Computed values

crystal & symmetry & system & theory & remark & result & experiment \\
\hline
ordered Mg₀.₂Cd₀.₈S & I4̄, #82 & - & r²SCAN & - & electron effective mass m* 0.19 m₀ & - \\
ordered In₀.₅Ga₀.₅As₀.₇₅Sb₀.₂₅ & P3m1, #156 & under biaxial strain of +1% in the (0001) plane & DFT-LDA & - & strain energy per atom 2.029 meV/atom; mean biaxial stress (tension positive) 1.204 GPa & - \\
Cs1 N1 O2 & Amm2, #38 & - & r²SCAN & doubtful & reciprocal of the direction-averaged inverse hole effective mass 2.694 m₀ & - \\
ordered Hg₀.₃₇₅Zn₀.₆₂₅S₀.₈₇₅Se₀.₁₂₅ & P3m1, #156 & - & HLE16 & - & calculated minimum direct band gap 1.521 eV & - \\
Au2 Ge1 Hg1 Te4 & I4̄2m, #121 & - & PET-MAD-S 1.6 (machine-learned potential) & - & volume per atom 31.7 A^3/atom & - \\
Mg1 Sr1 Zn5 & I4̄m2, #119 & - & r²SCAN & - & volume per atom 18.4 A^3/atom & - \\
Rb2I2BrCl & Cm & 1 + 1 superlattice & r²SCAN & - & highest phonon frequency at q = 0 for the cell used in the calculation 183.5 cm^-1 & - \\
Ca1 Mo1 O4 & P2/c, #13 & - & GGA-PBEsol & doubtful: it relaxed to a cell whose proportions differ from the given one's by over 8%; without LO-TO splitting & highest optical phonon frequency at Γ 864 cm^-1 & Ca1 Mo1 O4 (scheelite, I41/a): highest zone-centre phonon 880 cm⁻¹ (powder, Raman) \\
CdCoOS & P4/nmm & - & GGA-PBEsol & - & lowest Γ-point phonon frequency excluding acoustic modes (imaginary reported as negative) 25.16 cm^-1 & - \\
Ti4PAsBi2 & P2/m & - & GGA-PBEsol & without LO-TO splitting & highest optical phonon frequency at Γ 443 cm^-1 & - \\
Ge1 Si5 & I4̄m2, #119 & - & GFN1-xTB (tight binding) & - & volume per atom 22.4 A^3/atom & - \\
Ag2 Al1 O4 Sc1 & P6̄m2, #187 & 2/2 superlattice & GGA-PBEsol & - & volume per atom 12.3 A^3/atom & - \\
ordered Al₀.₆In₀.₄As & Imm2, #44 & - & GGA-PBEsol & - & K0 65 GPa & - \\
ordered Ta₀.₅Nb₀.₅Ru₂Ni & I4/mmm, #139 & - & optB86b-vdW & - & density of states within about 0.2 eV of the Fermi energy 0.855 states/eV per atom & - \\
Cr1 P1 & I4₁md, #109 & - & GGA-PBEsol & - & volume per atom 11.9 A^3/atom & Cr1 P1 (Pnma): volume 12.47 Å³/atom (diffraction) \\
CrB-type YCo & - & - & r²SCAN & - & volume per atom 20.8 A^3/atom & - \\
C1 Ge1 Ti2 & R3m, #160 & - & r²SCAN & - & D_calc 5.614 g/cc; mean NN distance 2.271 Å; a-axis lattice constant 3.066 Å; c-axis lattice parameter 19.67 Å; Ti-site bond length averaged over the 3 nearest neighbours 2.115 Å & C1 Ge1 Ti2 (P63/mmc): density 5.68 g/cm³ (theoretical density from lattice parameters) \\
Zn5SSe3Te & Imm2 & - & MN15 & - & calculated minimum direct band gap 3.283 eV & - \\
beta-InCl & Cmcm, #63 & - & PET-OMat-S (machine-learned potential) & - & volume per atom 31.2 A^3/atom & InCl (P213): volume 29.56 Å³/atom (diffraction) \\
In3B2P4Sb & R3m & - & GGA-PBEsol & - & volume per atom 19.3 A^3/atom & - \\
mohite (Cu₂SnS₃) & - & P = 9 GPa & r²SCAN & doubtful: so small a gap may close between the k-points & calculated bandgap energy 0.08 eV & - \\
Hf2 Pb1 & I4/mcm, #140 & - & PET-OMat-S (machine-learned potential) & - & formation enthalpy 0.05 eV atom⁻¹ & - \\
TaTiSiC3 & P3m1 & - & PET-OMat-S (machine-learned potential) & without LO-TO splitting & highest optical phonon frequency at Γ 687 cm^-1 & - \\
Nb7 V1 & I4/mmm, #139 & - & GFN1-xTB (tight binding) & - & K0 122 GPa & - \\